Calculated properties

orthorhombic MgCuP (Pnma) by HSEsol => volume 14.5 Å³/atom
monoclinic CNSBr (P21) by r2SCAN+D4 => volume 23.1 Å³/atom
orthorhombic TlOCl (Pmmn) by optB86b-vdW => volume 21.4 Å³/atom
orthorhombic AgHgSCl (Pbam) by r2SCAN+rVV10 => volume 24.1 Å³/atom
orthorhombic SrI2 (Pnma) by DFT-PBE => volume 44.9 Å³/atom; vs experimental value: volume 42.38 Å³/atom (diffraction)
Ca2MnO4 (Cmce) by r2SCAN+U => volume 11.5 Å³/atom
LiTlS2 (I-42d) by DFT-PBE => volume 24.4 Å³/atom
orthorhombic MnCrO4 (Cmcm) by DFT-PBE => volume 12.4 Å³/atom; vs experimental value: volume 12.84 Å³/atom (298 K, diffraction)
tetragonal NiSb2O4 (P42/mbc) by r2SCAN+U => volume 15.1 Å³/atom; vs experimental value: volume 14.79 Å³/atom (diffraction)
CaCu2Se2 (P-3m1) by r2SCANh => volume 19.6 Å³/atom
monoclinic Li4CuCl5 (P2/c) by DFT-r2SCAN => volume 17.8 Å³/atom
ZrIr2H7 (C2) by DFT-r2SCAN => volume 10.2 Å³/atom
Cs2OsO5 (P63/mmc), no spin by DFT-PBE => volume 23.4 Å³/atom
hexagonal MnFeSi (P-62m) by DFT-r2SCAN => volume 12.1 Å³/atom
Hg2GeO4 (Fddd) by DFT-PBE => volume 16.4 Å³/atom; vs experimental value: volume 14.35 Å³/atom (diffraction)
BaHo2ZnO5 (I4/mcm) by DFT-PBE => volume 13.7 Å³/atom; vs experimental value: BaHo2ZnO5 (Pnma): volume 13.87 Å³/atom (diffraction)